Computed values

| crystal | space group | system | measured | method | remark | result |
|---|---|---|---|---|---|---|
| low cristobalite (silicon dioxide) | - | - | SiO2 (P42/mnm): optical gap 8.75 eV (single crystal, 290 K, optical absorption threshold) | PBE+D3 | - | calculated smallest direct gap 6.003 eV |
| ordered MoS₁.₂₅Se₀.₇₅ | #156 | Mo-site W (site 1 of 4), 1 in 12 | - | HSE06@PBE | - | calculated widest gap near the Fermi level 1.010 eV; calculated gap between filled and empty levels 1.010 eV |
| Si2GeSn | Cm | (010) surface, 5.1 Å film | - | revPBE | - | work function 4.0 eV |
| SnBi | Imm2 | neutral Bi vacancy, under +2.4% of biaxial strain in the (100) plane, 32-atom cell, Sn-rich | - | DFT (PBE) | doubtful: it includes the strain energy of another functional's geometry | formation energy 0.4 eV |
| WMoN2 | P3m1 | (11-20) surface, 4.3 Å film | - | DFT (PBE) | - | density of states within about 0.2 eV of the Fermi level 0.470 states/eV per atom |
| VWN2 | Pmm2 | - | - | PET-MAD-S 1.6 (machine-learned potential) | - | formation energy -0.8 eV/atom |
| ordered W₀.₅Mo₀.₅S₀.₅Te₁.₅ | #156 | neutral S vacancy, under +2.4% of biaxial strain in the (0001) plane (on the ordered crystal's own axes), 24-atom cell, from the pure elements | - | DFT (PBEsol) | doubtful: it includes the strain energy of another functional's geometry | formation energy 3.7 eV |
| theta-aluminum oxide | - | Al-site Ge (4-fold site), 12.5% Ge | - | PBE+D3(BJ) | - | net spin moment of the cell 0.975 μB; largest spin moment on one atom 0.338 μB |